Computed values

When Ag2CuAl2 (R3m) is calculated with LAK, the D(E) averaged from about 0.2 eV below to about 0.2 eV above EF is 0.207 states/eV per atom.
We ran HSE06@PBE on rutile SnO2 (P42/mnm) and found that its theoretical smallest direct gap is 2.749 eV. As measured, SnO2 (P42/mnm) has a band gap of 3.6 eV (300 K, optical).
We ran LDA on Ge5S4Se6 (P-3m1) (+2.4% biaxial strain in the (0001) plane) and found that its D(E) averaged from about 0.4 eV below to about 0.4 eV above EF is 0.275 states/eV per atom, its E_strain is 9.498 meV per atom and its average of the two in-plane principal stresses (tension taken as positive) is 2.772 GPa.
When spinel ZnCr2S4 is calculated with PET-OMat-S (machine-learned potential), the volume per atom is 18 Å3/atom. In the lab, it shows a volume of 17.78 Å³/atom (diffraction).
When Cs4TiSe4 (P-43m) is calculated with LDA (remark: without LO-TO splitting), the maximum zone-center phonon frequency (no LO-TO splitting) is 340 cm^-1.
We ran WC on rutile TiO2 (+2.25% biaxial strain in the (001) plane) and found that its E_strain is 11.68 meV per atom and its average of the two in-plane principal stresses (tension taken as positive) is 7.758 GPa.
We ran SevenNet-0 (machine-learned potential) on Sb2O5 (P21/c) (at 2.5 GPa) and found that its volume per atom is 12 Å3/atom. As measured, Sb2O5 (C2/c) at ambient pressure has a volume of 11.37 Å³/atom (diffraction).
When a sheet of MoReS4 is calculated with GGA-PBE, the work function φ is 4.5 eV.
We ran PET-MAD-S 1.6 (machine-learned potential) on SnSi5C2Ge4 (Cm) and found that its Voigt–Reuss–Hill shear modulus is 62.72 GPa, its polycrystalline Young's modulus (Hill) is 154.7 GPa, its polycrystalline Poisson's ratio ν (Hill average) is 0.234, its hardness (Vickers, empirical estimate) is 9.470 GPa, its polycrystalline P-wave velocity is 6.413 km/s and its transverse sound velocity vt of the polycrystalline aggregate is 3.781 km/s.
We ran GGA-PBEsol on HgCdO2 (R3m) and found that its lowest zone-center optical phonon frequency (negative if imaginary) is 20.70 cm^-1.
When Cs2PbSnBr6 (P4/mmm) (on the lattice of Cs2PbSnI6) is calculated with GGA-PBE, the theoretical smallest direct gap is 1.683 eV.
We ran GGA-PBE on FeO (P42/mmc) (on the lattice of CuO) and found that its average nearest-neighbor distance is 1.966 Å and its mean Fe-site bond distance (CN = 4) is 1.966 Å.
We ran RPBE on Rb2HfF6 (P-3m1) and found that its theoretical bandgap is 7.0 eV.
We ran LDA on NiZnSn2 (P-3m1) (-1% biaxial strain in the (0001) plane) and found that its D(EF) is 0.369 states/eV per atom, its average Fermi velocity is 9.251 10⁵ m/s, its E_strain is 2.636 meV per atom and its average of the two in-plane principal stresses (tension taken as positive) is -2.291 GPa.
When HfZr5N6 (P-6m2) (+2.4% biaxial strain in the (11-20) plane) is calculated with PET-OMat-S (machine-learned potential), the E_strain is 20.03 meV per atom and the average of the two in-plane principal stresses (tension taken as positive) is 10.75 GPa.
We ran PW91 on Li2In3Sn2Pb (Pmmm) (+1.5% biaxial strain in the (001) plane) and found that its D(EF) is 0.447 states/eV per atom and its average of the two in-plane principal stresses (tension taken as positive) is 0.404 GPa.
We ran GGA-PBE on CdZnBi4 (F222) and found that its ρ is 8.325 g/cm³, its average nearest-neighbor distance is 2.890 Å, its a is 5.167 Å, its b lattice parameter is 12.37 Å, its unit-cell edge length c is 12.65 Å and its mean Bi-site bond distance (CN = 4) is 3.010 Å.
We ran HSE06@PBE on B6Sb (R-3m) and found that its theoretical bandgap is 2.8 eV.
We ran GGA-PBEsol on TaN (P63/mmc) (-3% biaxial strain in the (0001) plane) and found that its theoretical bandgap is 0.0 eV. Measurements on unstrained TaN (ε, hexagonal B35) find a band gap of 0 eV (a metal, no gap).
When Sn3ZnO4 (Pmm2) (+3% biaxial strain in the (001) plane) is calculated with PBE0@PBE, the theoretical bandgap is 2.1 eV.
We ran GGA-PBE on wurtzite BP and found that its total (electronic + ionic) dielectric constant is 9. In the lab, BP (F-43m) shows a static permittivity of 11.
When MgCdCa8Se10 (P3m1) is calculated with r²SCAN, the volume per atom is 31 Å3/atom.
We ran PET-OMat-S (machine-learned potential) on In2Cu (Fm-3m) (+1.6% uniaxial strain along [001]) and found that its volume per atom is 22 Å3/atom.
We ran PET-OMAD-S (machine-learned potential) on In2Ga3AuBi6 (P3m1) and found that its C44 is 8.35 GPa, its polycrystalline Poisson's ratio ν (Hill average) is 0.382, its polycrystalline P-wave velocity is 2.599 km/s, its transverse sound velocity vt of the polycrystalline aggregate is 1.136 km/s and its elastic-constant Debye temperature TD is 118.2 K.